Computed values

Calculations on SiGe (space group P63/mmc) with PBEsol yield a ⟨v<sub>F</sub>⟩ of 11.69 10⁵ m/s and an E − E(I-4m2) of 50.91 meV per atom.

When As1 Be1 Li1 (P4/nmm) is measured, the volume is 14.57 Å³/atom (diffraction). Calculations on As1 Be1 Li1 (space group P4/nmm, tetragonal) with PBE yield a mean atomic volume of 14.6 Å3/atom.

With PBEsol, we obtain for Dy1 Li1 Pd4 (space group F-43m, cubic) ((001) in-plane biaxial strain of -2.25%) a DOS near E<sub>F</sub> (about ±0.2 eV) of 3.214 states/eV per atom, a spin polarisation in the vicinity of the Fermi level of -81.79 %, a maximum local spin moment of 4.665 Bohr magnetons, a ΔE vs. the undeformed cell of 8.481 meV per atom and a half-trace of the in-plane stress tensor (compression negative) of -3.928 GPa.

With PW91, we obtain for Ag4 Bi1 (space group Ccce, orthorhombic) a calculated band gap of 0.00 eV.

Calculations on Al1 Ga2 Sb3 (space group I-4m2, tetragonal) with GW (G₀W₀@PBE) yield a calculated lowest direct bandgap of 1.066 eV.

Calculations on Cd1 Ce1 Ni4 (space group F-43m, cubic) (uniaxial strain ∥ [001]: +1.5%, transverse dimensions constant) with PBE yield a nearest-neighbor distance averaged over all atoms of 2.637 Å, a smallest first-neighbour distance of cadmium of 2.940 Å and a first-shell Cd bond distance (max.) of 3.084 Å.

Calculations on Zn4SSeTe2 (space group Pm) (at 1.5 GPa) with PBE yield a calculated band gap of 0.90 eV.

Calculations on Nb2 Ta1 W2 (space group I4/mmm, tetragonal) with PBE+SOC yield a DOS near E<sub>F</sub> (about ±0.2 eV) of 0.813 states/eV per atom.

With PBEsol, we obtain for Ba2 O6 Sn1 Zr1 (space group Fm-3m, cubic) (remark: doubtful) a hole effective mass (harmonic mean over directions) of 1.181 m_0.

When unstrained Fe1 Ge1 Sc1 (hexagonal Fe2P-type, P-62m) is measured, the ordered moment is 0.53 μB (single crystal, for Fe, 4 K, single-crystal neutron diffraction). Calculations on Fe1 Ge1 Sc1 (space group P-62m, hexagonal) ((10-10) in-plane biaxial strain of +1%, no out-of-plane cell relaxation) with PBE yield a DOS near E<sub>F</sub> (about ±0.2 eV) of 1.007 states/eV per atom, a spin polarisation in the vicinity of the Fermi level of -47.38 %, a maximum local spin moment of 2.107 Bohr magnetons, a ΔE vs. the undeformed cell of 2.149 meV per atom and a half-trace of the in-plane stress tensor (compression negative) of 2.251 GPa.

Calculations on ordered W<sub>0.5</sub>Mo<sub>0.5</sub> (space group Ama2, orthorhombic) with PBEsol yield a DOS near E<sub>F</sub> (about ±0.2 eV) of 0.505 states/eV per atom.

Calculations on HfSnO4 (space group P-4m2) with PBEsol yield a ρ<sub>calc</sub> of 8.939 g cm⁻³, a nearest-neighbor distance averaged over all atoms of 2.038 Å, an a of 3.558 Å, a lattice parameter c of 5.299 Å and an O-site bond length averaged over the 2 nearest neighbours of 2.038 Å.